Computed values

[G0W0 from r²SCAN, before the exciton] KSi3As3 (Pbam): computed band gap by G0W0, before the exciton = 2.39 eV
[r²SCAN+rVV10] B2S3 (P21/c): net magnetic moment = 0.00 μB/atom
[r²SCAN with independent particles and HSE06's gap, where absorption reaches 1 per μm] TiGeO4 (Cmmm) (remark: 0.70 eV above the gap): photon energy at which absorption reaches 1 per μm = 3.66 eV
[r²SCAN+rVV10] Ag2CdSnTe3Se (Cm): density = 5.94 g/cm³, energy above competing phases = 44 meV/atom, cohesive energy = 2.93 eV/atom
[r²SCAN+rVV10] CsSbO3 (R-3), (0001) face: surface energy = 0.14 J/m2
[G0W0 from r²SCAN, with spin-orbit coupling where it matters, at 300 K] MgTiN2 (R-3m): density-of-states mass of the holes by G0W0 = 0.82 mₑ
[r2SCAN meta-GGA] TlBrF (P4/mbm): density = 6.31 g/cm³, energy above competing phases = 28 meV/atom, cohesive energy = 2.79 eV/atom
[HSE06 hybrid DFT] MgZnSi2As4 (I-4): volume = 22.6 Å³/atom
[r²SCAN+D4] As2OS2 (P-1), (1 0 -1) face: ionization energy = 5.79 eV
[r²SCANh] potassium tantalum oxide (Pm-3m): computed least direct gap = 4.07 eV, computed band gap with spin-orbit coupling = 3.29 eV, density = 7.06 g/cm³, energy above competing phases = -86 meV/atom; vs observed: smallest direct gap 4.35 eV (single crystal, spectroscopic ellipsometry), band gap 3.6 eV (perovskite), density 7.012 g/cm³ (cubic perovskite)
[r2SCAN meta-GGA] TaZn2 (P6_3/mmc), (11-21) face: surface energy = 2.28 J/m2
[r2SCAN meta-GGA] La2MgIn8 (P4/mmm): density = 6.83 g/cm³, energy above competing phases = 25 meV/atom, cohesive energy = 3.05 eV/atom, states at Fermi level = 0.42 per eV per atom
[r²SCAN+U] BaCoTeO6 (P312): formation energy = -1.70 eV/atom
[an optimally tuned hybrid with spin-orbit coupling] alpha-germanium(IV) nitride: computed band gap = 4.23 eV
[Meep, on r²SCAN] Sc3PtCu2 (P-3m1), gap: HSE06: mask's difference in best focus between two pitches = 7.7 nm, contrast of the mask's dense lines = 92.9 %
[r2SCAN meta-GGA] UMoC2 (Pnma): formation energy = -0.38 eV/atom
[HSE06 hybrid DFT] AgGaTeSe (I212121): computed least direct gap = 1.28 eV, computed band gap with spin-orbit coupling = 1.10 eV, density = 5.71 g/cm³, energy above competing phases = 14 meV/atom
[r2SCAN meta-GGA] SmAgAs2 (Pnma), (401) surface: surface energy = 0.97 J/m2
[r²SCAN's bands fitted to HSE06's (with spin-orbit coupling)] Mg4TeSe2S (P-4m2): band gap of the bands used, in HSE06 with spin-orbit coupling = 2.76 eV
[MPB, on r²SCAN with the gap of HSE06] Sr3Ta2O8 (R-3m): shortest wavelength at which a waveguide's dispersion is anomalous = 593 nm
[HSE06+D3] strontium hydroxide chloride (P6_3mc): formation energy = -2.35 eV/atom
[r2SCAN meta-GGA] MgZn2Te3 (Cmc2_1), temperature: 300: lattice thermal conductivity in its best direction at 300 K by the Boltzmann equation in r2SCAN = 13.82 W/(m K), mean lattice thermal conductivity with one isotope of each element at 300 K by the Boltzmann equation in r2SCAN = 12.66 W/(m K), share of the heat-carrying phonons' scattering that is by four-phonon collisions at 300 K by the Boltzmann equation in r2SCAN = 21.0 %, free path beyond which half of the heat is carried at 300 K by the Boltzmann equation in r2SCAN = 434.8 nm, lattice thermal conductivity along a at 300 K by the Boltzmann equation in r2SCAN = 10.94 W/(m K), lattice thermal conductivity along b at 300 K by the Boltzmann equation in r2SCAN = 12.15 W/(m K)
[MPB, on r²SCAN with the gap of HSE06] NaScGe2O6 (C2/c): shortest wavelength at which a waveguide's dispersion is anomalous = 639 nm
[r2SCAN meta-GGA] AcPd2Tl (Pmma): shear modulus = 26 GPa, Young's modulus = 70 GPa
[r2SCAN meta-GGA] Y4Pd3Ga (Pmm2): bulk modulus = 83 GPa
[r2SCAN meta-GGA] TbNbRu2 (P4/mmm): volume = 17.6 Å³/atom
[r2SCAN meta-GGA] Pt6Si5 (P2_1/m): net magnetic moment = 0.00 μB/atom
[HSE06 hybrid DFT] YZnAsO (P4/nmm): volume = 17.3 Å³/atom
[r2SCAN meta-GGA] BaTb2O4 (Pnma): bulk modulus = 124 GPa
[r2SCAN meta-GGA] wurtzite-stannite Cu2MgSiS4: lattice thermal conductivity in its best direction at 300 K by the Boltzmann equation in r2SCAN = 5.38 W/(m K)
[r2SCAN meta-GGA] Ti5In2Sn (I4/mmm): formation energy = -0.29 eV/atom
[a fit to the RPA's screening (on r²SCAN's bands)] Li2Tl2GeTe4 (C222): inverse range of the screening = 1.11 Å⁻¹